First-principles data

We ran PET-OMAD-S (machine-learned potential) on rock-salt CZr in Fm3̄m, #225 (ε_biax = +1.5% in the (001) plane) and found that its volume is 13.0 Å³/atom. In experiments on unstrained CZr (Fm-3m), the volume is 12.98 Å³/atom (298 K, diffraction).
We ran PET-OMAD-S (machine-learned potential) on galena (PbS) in Fm3̄m, #225 and found that its Poisson's ratio (Hill average) is 0.295, its longitudinal speed of sound in a polycrystal is 3.354 km/s, its transverse speed of sound in a polycrystal is 1.808 km/s and its elastic Debye temperature is 203.5 K. As measured, it has a Poisson's ratio of 0.28 (300 K, ultrasonic pulse-echo), a longitudinal speed of sound of 4080 m/s (cubic, 298 K), a transverse speed of sound of 2.05 km/s (from the shear modulus and density) and a Debye temperature of 227 K (200 K, calorimetric).